- IrPd2NiGe2 [P-4m2], (001) facet, thickness t = 6.4 Å: PBEsol calculated bandgap energy 0.00 eV
- strontium titanium oxide [R3m]: PBE atomic volume 12.3 Å³/atom; vs lab value: SrTiO3 (Pm-3m): volume 11.91 Å³/atom (diffraction)
- MnNiF4 [Cmmm], neutral vacant Mn site (Va_{Mn}), 24 atoms per supercell: mBJ (remark: not the ground state) total spin moment ms of the cell 21 μ_B, max. atomic spin moment ms 4.722 μ_B
- HfTaNbC3 [Imm2], (010) facet, thickness t = 9.0 Å: PBEsol work function 3.52 eV